WC predicts that ZrMo4 (R-3m) has a density of states within about 0.2 eV of the Fermi level of 0.571 states/eV per atom.

r2SCAN predicts that Mo3Ag (P2/m) has a density of states within about 0.2 eV of the Fermi level of 0.734 states/eV per atom and a mean Fermi velocity of 3.986 10⁵ m/s.

HSE03 gives hexagonal SnCu (No. 191) a density of states within about 0.2 eV of the Fermi level of 0.351 states/eV per atom.

PBEsol gives trigonal AuAlBa2 (No. 156) a density of states within about 0.2 eV of the Fermi level of 1.136 states/eV per atom, a mean Fermi velocity of 2.488 10⁵ m/s, a shear modulus (Hill average) of 3.01 GPa, a Young's modulus (Hill average) of 8.50 GPa, an elastic constant C11 of 25.98 GPa and an elastic constant C12 of 20.96 GPa.

SCAN gives cubic InAgPdMg (No. 216) a density of states within about 0.2 eV of the Fermi level of 0.280 states/eV per atom and a mean Fermi velocity of 12.46 10⁵ m/s.

PBEsol predicts that orthorhombic Cu2Nb (No. 71) (same cell size and shape as NbPd2) has a density of states within about 0.2 eV of the Fermi level of 0.743 states/eV per atom, a mean Fermi velocity of 3.492 10⁵ m/s, a Drude plasma energy (mean over directions) of 4.757 eV and a resistivity times mean free path, ρλ (mean over directions) of 10.92 10⁻¹⁶ Ω m².

r2SCAN predicts that BaPtAlSn2 (Imm2) has a density of states within about 0.2 eV of the Fermi level of 0.300 states/eV per atom.

HSE12s predicts that trigonal NbHf2Se2Te4 (No. 156) (uniaxially strained by +1% along [11-20]) has a density of states within about 0.2 eV of the Fermi level of 0.322 states/eV per atom.

vdW-DF3-opt1 predicts that Au3Cu (P63/mmc) has a density of states within about 0.2 eV of the Fermi level of 0.298 states/eV per atom.

PBEsol predicts that IrPdMg2 (Fm-3m) has a density of states within about 0.2 eV of the Fermi level of 0.341 states/eV per atom, a mean Fermi velocity of 7.668 10⁵ m/s, a Drude plasma energy (mean over directions) of 6.376 eV and a resistivity times mean free path, ρλ (mean over directions) of 10.40 10⁻¹⁶ Ω m².

SOGGA predicts that orthorhombic copper germanium sulfide (No. 44) has a density of states within about 0.2 eV of the Fermi level of 0.085 states/eV per atom.

LDA (VWN) predicts that rhombohedral SnNaS2 (No. 166) has a density of states within about 0.2 eV of the Fermi level of 0.533 states/eV per atom and a mean Fermi velocity of 3.574 10⁵ m/s.

HISS predicts that trigonal Mo4W3Nb2 (No. 164) (+1% (0001) biaxial strain, out-of-plane dimension fixed) has a density of states within about 0.2 eV of the Fermi level of 0.274 states/eV per atom, an energy relative to the unstrained cell of 6.554 meV/atom and a mean in-plane stress, positive in tension of 6.390 GPa.

LDA predicts that SrCuSb (P-6m2) (on the lattice of SrPtSb) has a density of states within about 0.2 eV of the Fermi level of 0.223 states/eV per atom and a mean Fermi velocity of 3.650 10⁵ m/s.

PBEsol gives trigonal Zn2LaSrSb2 (No. 164) (same cell size and shape as SrLaCu2Sb2) a density of states within about 0.2 eV of the Fermi level of 0.566 states/eV per atom, a Drude plasma energy (mean over directions) of 3.383 eV, a Drude plasma energy (in the basal plane) of 3.398 eV, a resistivity times mean free path, ρλ (mean over directions) of 19.93 10⁻¹⁶ Ω m² and a resistivity times mean free path, ρλ (in the basal plane) of 21.11 10⁻¹⁶ Ω m².

PBEsol gives hexagonal CuLaSb (No. 187) a density of states within about 0.2 eV of the Fermi level of 0.832 states/eV per atom, a mean Fermi velocity of 2.977 10⁵ m/s, a shear modulus (Hill average) of 52.20 GPa, a Young's modulus (Hill average) of 129.2 GPa, a Drude plasma energy (mean over directions) of 3.257 eV and a Drude plasma energy (in the basal plane) of 3.398 eV.

vdW-DF3-opt1 predicts that monoclinic W2V (No. 12) has a density of states within about 0.2 eV of the Fermi level of 0.509 states/eV per atom.

HSE12+SOC gives tetragonal Rh2RuHfB (No. 123) a density of states within about 0.2 eV of the Fermi level of 0.392 states/eV per atom.

rev-vdW-DF2 gives orthorhombic VHfB2 (No. 38) a density of states within about 0.2 eV of the Fermi level of 0.434 states/eV per atom and a mean Fermi velocity of 3.887 10⁵ m/s.

HSE06+D3(BJ) predicts that monoclinic Ti2WS2Se4 (No. 8) has a density of states within about 0.2 eV of the Fermi level of 0.172 states/eV per atom.

HSE06 gives cubic ZnCo (No. 221) a density of states within about 0.2 eV of the Fermi level of 0.273 states/eV per atom and a spin polarisation near the Fermi level of -17.16 %.

PBEsol predicts that orthorhombic FeScO3 (No. 38) (same cell size and shape as TiFeO3) has a density of states within about 0.2 eV of the Fermi level of 0.482 states/eV per atom, a spin polarisation near the Fermi level of -65.17 % and a largest spin moment on one atom of 3.120 μB. In the lab, unstrained FeScO3 (R3c) shows an ordered moment of 3.71 μB (for Fe, 5 K, neutron powder diffraction).

r2SCAN predicts that tetragonal IrTiGeSi (No. 99) has a density of states within about 0.2 eV of the Fermi level of 0.528 states/eV per atom, a mean Fermi velocity of 3.936 10⁵ m/s, a Drude plasma energy (mean over directions) of 4.665 eV, a Drude plasma energy (in the basal plane) of 4.847 eV, a Drude plasma energy (along c) of 4.278 eV and a resistivity times mean free path, ρλ (mean over directions) of 12.27 10⁻¹⁶ Ω m².

N12-SX predicts that tetragonal NiFeHfSi2 (No. 119) (uniaxially strained by -0.8% along [001]) has a density of states within about 0.2 eV of the Fermi level of 0.265 states/eV per atom.

PBEsol predicts that orthorhombic Al3Nb5 (No. 65) (same cell size and shape as Nb5In3) has a density of states within about 0.2 eV of the Fermi level of 0.719 states/eV per atom.

LDA gives rhombohedral LiCO3 (No. 167) a density of states within about 0.2 eV of the Fermi level of 0.542 states/eV per atom.

HSE06 gives hexagonal NiRu3Mo2 (No. 187) (under +6.75% shear between [11-20] and [1-100]) a density of states within about 0.2 eV of the Fermi level of 0.644 states/eV per atom, a spin polarisation near the Fermi level of -4.86 % and a largest spin moment on one atom of 0.989 μB.

PBEsol predicts that tetragonal NbHfAs (No. 129) has a density of states within about 0.2 eV of the Fermi level of 0.560 states/eV per atom, a Drude plasma energy (mean over directions) of 4.347 eV, a Drude plasma energy (in the basal plane) of 4.767 eV, a Drude plasma energy (along c) of 3.353 eV, a resistivity times mean free path, ρλ (mean over directions) of 13.80 10⁻¹⁶ Ω m² and a resistivity times mean free path, ρλ (in the basal plane) of 12.12 10⁻¹⁶ Ω m².

r2SCAN gives cubic AlNiFeTi (No. 216) (+4.5% (001) biaxial strain, out-of-plane dimension fixed) (remark: doubtful) a density of states within about 0.2 eV of the Fermi level of 0.469 states/eV per atom, a mean Fermi velocity of 3.244 10⁵ m/s, a spin polarisation near the Fermi level of 38.41 %, a largest spin moment on one atom of 1.518 μB, an energy relative to the unstrained cell of 54.28 meV/atom and a mean in-plane stress, positive in tension of 13.92 GPa.

r2SCAN predicts that rhombohedral GaNiCaSr (No. 160) has a density of states within about 0.2 eV of the Fermi level of 0.833 states/eV per atom, a mean Fermi velocity of 3.913 10⁵ m/s, a Drude plasma energy (mean over directions) of 4.239 eV, a Drude plasma energy (in the basal plane) of 4.591 eV, a Drude plasma energy (along c) of 3.428 eV and a resistivity times mean free path, ρλ (mean over directions) of 13.99 10⁻¹⁶ Ω m².

LDA+SOC gives trigonal CuAg2Pt3 (No. 164) (uniaxially strained by +2% along [11-20]) a density of states within about 0.2 eV of the Fermi level of 0.459 states/eV per atom.

optB88-vdW gives tetragonal PbCu2MgTe4 (No. 121) a density of states within about 0.2 eV of the Fermi level of 0.251 states/eV per atom.